| Compound | Symmetry | System | Theory | Result | experimental value |
|---|---|---|---|---|---|
| nickel silicide Ni2Si3 | P-4c2, no. 116 | - | r²SCAN | formation energy per atom -0.11 eV atom⁻¹ | - |
| cubic palladium diselenide | - | 4 GPa | SG4 | calculated bandgap 0.00 eV | PdSe2 (layered pentagonal, Pbca) at ambient pressure: band gap = 0.5 eV (optical transmission and reflection) |
| potassium magnesium cobalt hydride K2MgCoH6 | P-3m1, no. 164 | 10 GPa | r²SCAN+rVV10 | density of states within about 0.2 eV of the Fermi energy 0.286 states/eV per atom | - |
| Mg3PdAu5Zn3 | Imm2 | - | r²SCAN | lattice parameter along the a axis 4.470 Å; unit-cell edge length b 13.41 Å; c 6.462 Å; volumetric mass density 11.66 g/cm3; mean nearest-neighbour (NN) spacing 2.724 Å; min. Pd–1NN distance 2.706 Å | - |